Computed values

crystal & space group & case & theory & result & experiment \\
\hline
delafossite copper indium oxide & - & - & HSE06 & heat of formation -1.22 eV per atom & - \\
Na2InSn & Pmmm & wavelength: 633, thickness: 10 & PBEsol, for the best-conducting or the mean polarisation & energy of the lowest-lying plasmon mode for the most conducting or the mean polarization 10.61 eV & - \\
KSb(BO3)2 & R-3 & - & r²SCAN & atomic volume 12.6 A^3/atom & KSb(BO3)2 (Cc): volume 12.15 Å³/atom (293 K, diffraction) \\
Li$_3$Al$_3$SiCl$_{16}$ & P$\bar{4}$3n & - & r2SCAN, for one domain at 0 K & magnitude of the longitudinal piezoelectric coefficient d$_{33}$ along c 0.0 pC/N & - \\
Li$_2$Hg$_3$ & P4/mbm & wavelength: 300, thickness: 10 & GGA-PBEsol & CIE b* 2; CIELAB chroma 4; total solar absorptance of a smooth, flat surface 21 %; T$_{vis}$ (daylight, 10 nm thick film) 28 %; width of the hyperbolic energy window 0.00 eV; difference in %R between polarizations (λ = 300 nm) 5 points & - \\
Li2SrGeO4 & I-42m & - & r²SCAN & ε$_s$ 8.5 & - \\
LiLu$_2$In & Fm$\bar{3}$m & - & r²SCAN & calculated density 8.18 g cm⁻³; E$_{compound}$ − E$_{competing}$ phases 26 meV atom⁻¹; E$_{coh}$ 3.45 eV per atom; N(E$_F$) 0.62 per eV per atom & - \\
tetragonal Cu$_3$SnS$_4$ & - & - & r²SCAN & atomic volume 19.3 A^3/atom & - \\
YPt$_2$In$_7$ & I4/mmm & - & r²SCAN & atomic volume 22.9 A^3/atom & - \\
ScZrTc$_4$ & P6$_3$mc & - & isotropic Eliashberg theory in r2SCAN & isotropic Eliashberg T$_c$ 14.1 K & - \\
BaInPbH & R3m & - & HSE06 & theoretical VBM–CBM gap 0.00 eV & - \\
Nb$_6$PdPt & Pm$\bar{3}$ & - & r2SCAN+rVV10 & heat of formation -0.31 eV per atom & - \\